formula	symmetry	system	experimental value	functional	remark	result
orthorhombic Ga3PAs2(100) surface	Imm2, orthorhombic	3.9 Å thick	-	HSE06@PBE	-	calculated bandgap 2.32 eV
rhombohedral bismuth(III) selenide	-	sheet, 1 ML	Bi2Se3 (tetradymite-type layered, R-3m): optical gap = 0.82 eV (few layers, film, 2 layers, optical absorption)	hybrid DFT (HSE06)	-	calculated Eg^dir 1.806 eV
monoclinic yttrium niobate	P21, monoclinic	neutral point defect Cu_i, supercell size: 24 atoms, reference: pure elements	-	DFT (PBEsol)	doubtful: it includes the strain energy of another functional's geometry	E_form 2.89 eV
GaAl2AsSb2	P3m1	-	-	DFT (PBE)	-	ρ 4.391 g/cm3; average nearest-neighbor distance ⟨dNN⟩ 2.588 angstrom; unit cell dimension a 4.287 angstrom; c lattice constant 21.01 angstrom; mean bond length at the As site for 4-fold coordination 2.559 angstrom
trigonal Cd3MgZn2O6(10-10) surface	P31m, trigonal	5.1 Å thick	-	HSE06@PBE	-	calculated bandgap 2.79 eV
GeSi5N8	I-4	Sb substituting for Si (site 2 of 2), 1 in 10	-	DFT (PBE)	doubtful: the moment doesn't fit the electron count, so bands are partly filled on this k-mesh	total spin magnetic moment of the cell 0.777 μ_B; largest on-site spin moment 0.142 μ_B
tetragonal WGeSi(100) surface	I4mm, tetragonal	8.1 Å thick	-	DFT (PBE)	-	calculated bandgap 0.00 eV
rhombohedral CdHgTe2(11-20) surface	R3m, rhombohedral	9.2 Å thick	-	DFT (PBEsol)	-	surface formation energy 0.22 J/m^2
orthorhombic Ni3Fe(100) surface	Pmmn, orthorhombic	8.0 Å thick	-	DFT (PBEsol)	-	work function Φ 5.16 eV
rhombohedral CdZnSe2(11-20) surface	R3m, rhombohedral	6.2 Å thick	-	DFT (PBEsol)	-	surface formation energy 0.37 J/m^2
BN	F-43m	-	band gap = 6.4 eV (zincblende, 300 K)	mBJ	-	calculated largest gap near EF 5.800 eV; calculated energy gap between occupied and unoccupied states 5.800 eV
cubic LiIn	Pm-3m, cubic	neutral point defect Li_In, 32-atom supercell	-	DFT (r2SCAN)	-	average outward displacement of the defect's nearest neighbors 0.004 angstrom; largest displacement magnitude among host-lattice atoms 0.042 angstrom
orthorhombic GaAl4N5	Imm2, orthorhombic	-	-	DFT (r2SCAN)	doubtful: it includes the strain energy of another functional's geometry	ΔEf -1.39 eV per atom
Mg6S2Se3Te	P3m1	neutral Mg vacancy (next to 3 Se and 1 Te), 48-atom cell, from the pure elements	-	DFT (PBEsol)	-	E_form 4.33 eV
orthorhombic InGa2PSb2(010) surface	Imm2, orthorhombic	8.6 Å thick	-	LAK	-	E_vac − E_CBM 4.11 eV
wurtzite indium phosphide(11-20) surface	-	10.4 Å thick	InP (F-43m): surface energy = 0.86 J/m² (single crystal, (110) face, indentation bend fracture)	PBEsol+D3	doubtful: it includes the strain energy of another functional's geometry	surface formation energy 0.75 J/m^2
monoclinic CoAl2(001) surface	P2/m, monoclinic	19.0 Å thick	-	DFT (PBE)	-	surface formation energy 1.64 J/m^2
WMoS2O2	-	sheet	-	DFT (PBEsol)	-	E_vac − E_CBM 4.28 eV
monoclinic AuCu3Sn4(010) surface	C2/m, monoclinic	6.4 Å thick	-	DFT (PBE)	-	work function Φ 4.33 eV
trigonal TiSSe	P3m1, trigonal	-	-	PBE+D3(BJ)	-	near-Fermi-level density of states (DOS, window half-width ≈ 0.4 eV) 0.271 states/eV per atom
orthorhombic NbTi3O8	Cmmm, orthorhombic	neutral point defect V_O (site 2 of 3), 24-atom supercell	-	DFT (r2SCAN)	doubtful: the average over energy may be far from the value at the Fermi level itself, and can even change the other way	near-Fermi-level density of states (DOS, window half-width ≈ 0.4 eV) 0.482 states/eV per atom
monoclinic GaAl2(001) surface	C2/c, monoclinic	4.6 Å thick	-	DFT (PBEsol)	-	work function Φ 4.30 eV
TaNb3Ru4	-	(010) film, slab thickness of about 12 Å, indexed in the ordered cell, Nb atoms nearest the surface replaced with Ti	-	DFT (PBEsol)	-	calculated bandgap 0.00 eV
tetragonal TiPt8	I4/mmm, tetragonal	-	-	DFT (PBE)	-	near-Fermi-level density of states (DOS, window half-width ≈ 0.4 eV) 0.867 states/eV per atom